Cu2BiLaS4 in #7 | r2SCAN | magnetic moment per atom 0.0 μ_B/atom
ZrSm2N3 in #164 | PBE | rigidity modulus 122 GPa | Young's modulus (Y) 299 GPa
Pd6GdLa in #225 | r2SCAN (remark: the magnetic order is undecided) | magnetic moment per atom 0.0 μ_B/atom
BaGa2Se4 in Cccm | HSE06 | computed VBM–CBM gap 2.8 eV
PbSiF6 in #166 | PBE | magnetic moment per atom 0.0 μ_B/atom
MoTi2B6 in #166 | r2SCAN | rigidity modulus 245 GPa | Young's modulus (Y) 569 GPa
ThPb in P4/mmm | r2SCAN | volume 30 Å³ per atom; vs measured: ThPb (I41/amd): volume 29.15 Å³/atom (diffraction)
BeK4Te3O12 in #166 | r2SCAN | ρ 4.47 g/cm3 | atomisation energy per atom 3.86 eV per atom
Ti2BiNaO6 in #36 | r2SCAN | ion-clamped dielectric constant 5.33
Ag3Ti2 in #139, spin-restricted | r2SCAN | volume 17 Å³ per atom
OsTiSrNaO6 in #12 | r2SCAN+U | magnetic moment per atom 0.0 μ_B/atom
Na3BS3 in #15 | r2SCAN | magnetic moment per atom 0.0 μ_B/atom
Bi3MgScLi4 in #20 | r2SCAN+rVV10 | enthalpy of formation -0.6 eV per atom
CaH3N in #19 | r2SCAN | ρ 1.72 g/cm3 | decomposition energy (negative if stable) 51 meV per atom | atomisation energy per atom 3.40 eV per atom
Y3CaH4 in #166 | PBE | enthalpy of formation -0.5 eV per atom
ZnMo6Se8 in R-3 | r2SCAN | magnetic moment per atom 0.0 μ_B/atom